First-principles data

Q: What does HSE06, on the structure from r2SCAN, of the electrons alone, at long wavelengths give for KO8Re2Tl (I-4, tetragonal)?
A: The n (HSE06) is 1.736 and the birefringence Δn calculated with HSE06 is 0.002.

Q: What does HSE06 give for Zn3SnGeTe5 (R3m)?
A: The computed smallest direct gap is 1.46 eV and the computed fundamental gap including spin–orbit effects is 1.21 eV.

Q: What does r2SCAN give for CuAu-ordered AlGaN2 (temperature: 300)?
A: The max. principal κL (300 K, BTE, r2SCAN) is 158.41 W/(m·K), the mean κ_lat at 300 K with no phonon–isotope scattering (r2SCAN phonon BTE) is 154.72 W/(m·K), the four-phonon contribution to the total scattering rate of heat-carrying phonons at 300 K (BTE, r2SCAN) is 2.1 %, the mean free path above which phonons carry half of the heat at 300 K (Boltzmann transport, r²SCAN) is 326.4 nm, the κL along a at 300 K (BTE, r2SCAN) is 158.41 W/(m·K) and the lattice thermal conductivity along the b axis at 300 K (BTE, r2SCAN) is 158.41 W/(m·K).

Q: What does Boltzmann transport at a constant relaxation time (r2SCAN's bands fitted to HSE06's, with spin-orbit coupling) give for Al2Au3CuGa2Te8 (P-4, tetragonal) (temperature: 900, bands: hse06, doping: 19)?
A: The S (p = 10¹⁹ cm⁻³, T = 900 K, constant τ) is 396 μV/K, the conductivity mass of holes (p = 10¹⁹ cm⁻³, T = 900 K) is 0.56 mₑ, the Nv*K* (p-type, 10¹⁹ cm⁻³, 900 K) is 1.5, the (S²σ)_max for hole doping (CRTA, τ = 10 fs, T = 900 K) is 24.7 μW/(cm K²), the peak thermoelectric power factor (PF) for holes along the most favourable axis at 900 K with a constant relaxation time of 10 fs is 28.3 μW/(cm K²) and the peak σS² along the most favourable axis relative to σS² along the least favourable axis at equal p-type doping (900 K) is 1.7.

Q: What does an optimally tuned hybrid with spin-orbit coupling give for TiSnO4 (Cmm2)?
A: The computed E_gap is 4.1 eV.

Q: What does r2SCAN+U give for the (22-1) surface plane of Hg2O4W (C2/c, monoclinic)?
A: The surface energy σ is 0.3 J/m2.

Task: estimate the r2SCAN result for the (331) surface plane of Fe2Pd (Fd-3m, cubic).
Answer: surface energy σ 2.1 J/m2

Task: estimate the r2SCAN result for the (110) surface plane of Ru2ScZr (Fm-3m, cubic).
Answer: surface energy σ 2.3 J/m2

Q: What does HSE06, of the electrons alone, at long wavelengths give for AgN3Nb2O3Th (R3, rhombohedral)?
A: The optical birefringence is 0.440 and the refractive index is 2.819.

Task: estimate the r2SCAN result for vaterite-type BO3Tm (C2/c, monoclinic) (remark: 4f levels left out).
Answer: computed E_gap 6.4 eV

Task: estimate the strained cells' levels (r2SCAN, without spin-orbit coupling) result for Cu4TiSe4 (R3m) (temperature: 300, bands: hse06, carriers: electrons, doping: 19).
Answer: electron deformation potential 1.7 eV

Q: What does Boltzmann equation in r2SCAN give for AlBeNO3Si (Pca2_1, orthorhombic)?
A: The wave-like tunneling fraction of the lattice thermal conductivity at 300 K from the Boltzmann transport equation with r2SCAN is 3.00 %, the ratio of maximum to minimum directional lattice thermal conductivity at 300 K from the Boltzmann transport equation with the r2SCAN functional is 1.88, the 300 K lattice thermal conductivity (LTC) in the lowest-κ direction from r2SCAN Boltzmann transport calculations is 13.51 W/(m·K), the mean phonon Γ/ω at 300 K (r2SCAN BTE) is 1.00 %, the average κL at 300 K (BTE, r2SCAN) is 19.47 W/(m·K) and the r²SCAN κl,avg at T = 300 K and grain size d = 20 nm is 5.9 W/(m·K).

Q: What does r2SCAN with the gap of HSE06, with independent particles give for O5SbV (P2_1/c, monoclinic) (gap: HSE06, wavelength: 248, period: 100, width: 30, height: 150)?
A: The n (film, λ = 248 nm) is 2.26 and the thin-film extinction coefficient (k) at λ = 248 nm is 1.47.

Q: What does Boltzmann equation in PET-OMat, on a structure that the potential relaxed and DFT didn't give for O2Pr2Te (I4/mmm, tetragonal) (temperature: 300)?
A: The average lattice thermal conductivity at 300 K from the Boltzmann transport equation with a machine-learned potential is 8.64 W/(m·K), the largest eigenvalue of the κl tensor at 300 K (MLIP + BTE) is 11.33 W/(m·K), the LTC in the most thermally resistive direction at 300 K from the phonon Boltzmann equation with MLIP force constants is 3.26 W/(m·K), the max/min LTC anisotropy at 300 K (MLIP-BTE) is 3.48, the isotropic average of κl at 300 K in the absence of isotopic disorder (MLFF-based Boltzmann transport calculation) is 8.81 W/(m·K) and the average fractional linewidth Γ/ω at T = 300 K from the phonon BTE with an ML potential is 1.20 %.

Task: estimate the r2SCAN+rVV10 result for AsMg3P (P3m1, trigonal).
Answer: modulus of rigidity 28 GPa and Young's modulus 74 GPa

Task: estimate the r2SCAN+rVV10, with independent particles result for AgIr3Rh2Sb4Se6Te2 (P3, trigonal).
Answer: thin-film extinction coefficient (k) at λ = 365 nm 2.38 and n (film, λ = 365 nm) 3.47

Task: estimate the r2SCAN result for ClHf3N3O (R-3m, rhombohedral).
Answer: bulk modulus 65 GPa

Q: What does r2SCAN give for the (100) surface plane of As2CdGe3P4Zn2 (Fdd2, orthorhombic)?
A: The surface energy σ is 0.7 J/m2.

Q: What does HSE06 give for hexagonal GaInO3 (P6_3/mmc, hexagonal)?
A: The computed smallest direct gap is 3.54 eV and the density is 6.73 g cm⁻³.
Measurements on GaInO3 (β-Ga2O3 type, C2/m) find a band gap of 3.3 eV (approximate).

Q: What does r2SCAN+U give for HfNa2NiO4 (P2/c, monoclinic)?
A: The computed E_gap is 4.1 eV.

Q: What does r2SCAN give for Ba4Ga6O12Te (I-43m, cubic)?
A: The average volume per atom is 21 Å^3/atom.

Task: estimate the phonons alone in PBEsol, with the spins held in order, at 300 K result for Fe3Co2 (I4/mmm).
Answer: resistivity due to electron-phonon scattering at 300 K 2.44 μΩ-cm and phonon-limited electron mean free path at 300 K 61.8 nm

Task: estimate the r2SCAN result for BeGa2O4 (I-4).
Answer: magnetization M 0.0 μB/atom

Task: estimate the Boltzmann equation in PET-MAD, on a structure that the potential relaxed and DFT didn't result for Cu2MoO4 (R-3, rhombohedral) (temperature: 300).
Answer: average fractional linewidth Γ/ω at T = 300 K from the phonon BTE with an ML potential 23.40 %

Q: What does HSE06 give for HfSSe (P3m1, trigonal)?
A: The smallest vertical energy difference, up to 5 eV, between the electron band and the next band near the conduction band edge in HSE06 is 2.71 eV and the limited conduction-band DOS effective mass from HSE06 is 1.98 mₑ.

Task: estimate the r2SCAN result for O2Te (P-42_1m, tetragonal).
Answer: density 5.00 g cm⁻³, formation energy ΔEcp relative to the most competing phases 7 meV/atom and E_coh per atom 3.70 eV per atom
As measured, O2Te (P41212) has a cohesive energy of 241.8 kcal/mol. As measured, O2Te (α, P41212) has a density of 6.02 g/cm³.

Q: What does r2SCAN+U give for Al2CuO4 (I4_1/amd, tetragonal)?
A: The ΔEf is -2.6 eV per atom.
In experiments on Al2CuO4 (Fd-3m), the formation enthalpy is -1824 kJ/mol (powder, DSC of the reaction with CO).

Task: estimate the r2SCAN+rVV10 result for PRhS (R3, rhombohedral).
Answer: bulk modulus 178 GPa

Task: estimate the PBEsol result for InSn2Y (P4/mmm, tetragonal).
Answer: modulus of rigidity 24 GPa and Young's modulus 64 GPa

Q: What does r2SCAN+rVV10 give for BeF2Xe (C222_1, orthorhombic)?
A: The ΔEf is -2.6 eV per atom.

Q: What does r2SCAN, static, by perturbation theory give for BH2NO (P1, triclinic)?
A: The maximum static SHG coefficient for parallel polarizations is 2.23 pm/V and the powder-averaged static SHG coefficient is 1.63 pm/V.

Task: estimate the rev-vdW-DF2 result for Pb4PdS4 (R3m, rhombohedral).
Answer: magnetization M 0.0 μB/atom